PBE+D3(BJ) predicts that Sb1 Se4 Ta1 (P-6m2, hexagonal) (ε_biax = -3% in the (0001) plane) has a density of states within about 0.2 eV of the Fermi level of 0.642 states/eV per atom, an energy relative to the unstrained cell of 22.32 meV/atom and a mean in-plane stress, positive in tension of -5.157 GPa.
DFT (LDA) gives the tungsten vanadium oxide WVO4 (Cmmm, orthorhombic) (under biaxial strain of +2% in the (001) plane, other dimensions fixed) a density of states within about 0.2 eV of the Fermi level of 0.556 states/eV per atom, an energy relative to the unstrained cell of 16.68 meV/atom and a mean in-plane stress, positive in tension of 13.27 GPa.
DFT-PBEsol gives Ni (Fm-3m) (at 4.5 GPa) a density of states within about 0.2 eV of the Fermi level of 1.639 states/eV per atom, a mean Fermi velocity of 2.841 10⁵ m/s, a spin polarisation near the Fermi level of -79.62 %, a largest spin moment on one atom of 0.612 μB and an enthalpy relative to the hcp structure of -28.99 meV/atom. When Ni (Fm-3m) at ambient pressure is measured, the ordered moment is 0.62 μB (for Ni, neutron scattering).
DFT-PBEsol predicts that the palladium nickel silicide PdNiSi2 (P21/m, monoclinic) (ε_biax = +0.5% in the (001) plane) has a density of states within about 0.2 eV of the Fermi level of 0.318 states/eV per atom, an energy relative to the unstrained cell of 0.390 meV/atom and a mean in-plane stress, positive in tension of 1.111 GPa.
DFT-PBEsol predicts that ε-FeSi-type NiSi ([111] axis strained uniaxially by +3.6%) has a density of states within about 0.2 eV of the Fermi level of 0.360 states/eV per atom, an energy relative to the unstrained cell of 8.358 meV/atom and a uniaxial stress, positive in tension of 6.553 GPa.
DFT (LDA) gives CdSe (Fm-3m) a density of states within about 0.2 eV of the Fermi level of 0.333 states/eV per atom and a mean Fermi velocity of 4.387 10⁵ m/s.
PW91 predicts that the tin lead silicide Sn2PbSi (Pmm2, orthorhombic) (remark: doubtful) has a density of states within about 0.2 eV of the Fermi level of 0.123 states/eV per atom.
PW91 predicts that Al1 In4 N3 Sb2 (R3m, rhombohedral) (remark: doubtful) has a density of states within about 0.2 eV of the Fermi level of 0.234 states/eV per atom.
WC gives the Mn-Co-Pt-Ni compound MnCo3PtNi3 (P-4m2, tetragonal) a density of states within about 0.2 eV of the Fermi level of 1.502 states/eV per atom, a spin polarisation near the Fermi level of -18.58 % and a largest spin moment on one atom of 2.580 μB.
DFT (LDA) predicts that AuAlH4 (Cmmm) has a density of states within about 0.2 eV of the Fermi level of 0.064 states/eV per atom.
DFT-PBEsol gives RuCoNiGe6 (P3m1) (+3.6% shear strain between [1-100] and [0001]) a density of states within about 0.2 eV of the Fermi level of 0.452 states/eV per atom, an energy relative to the unstrained cell of 2.486 meV/atom and a shear stress of 1.361 GPa.
DFT (LDA) gives C1 Ge3 (P3m1, trigonal) ([11-20] axis strained uniaxially by -1.6%) a density of states within about 0.2 eV of the Fermi level of 0.146 states/eV per atom.
DFT-PBEsol predicts that AuGa2 (Fm-3m) has a density of states within about 0.2 eV of the Fermi level of 0.304 states/eV per atom, a mean Fermi velocity of 11.29 10⁵ m/s and a melting point of 689.0 K. In experiments on it, the melting point is 764 K.
DFT (LDA) predicts that δ′-NbN (ε_biax = +1.6% in the (0001) plane) has a density of states within about 0.2 eV of the Fermi level of 0.234 states/eV per atom and a mean Fermi velocity of 4.758 10⁵ m/s.
DFT (LDA) predicts that C3 Pb3 Sn2 Ti2 (R3m, rhombohedral) has a density of states within about 0.2 eV of the Fermi level of 0.725 states/eV per atom and a spin polarisation near the Fermi level of 1.92 %.
revTPSS gives RuRh (R-3m) (-2.25% biaxial strain in the (11-20) plane) (remark: doubtful: the average over energy may be far from the value at the Fermi level itself, and can even change the other way) a density of states within about 0.2 eV of the Fermi level of 0.986 states/eV per atom.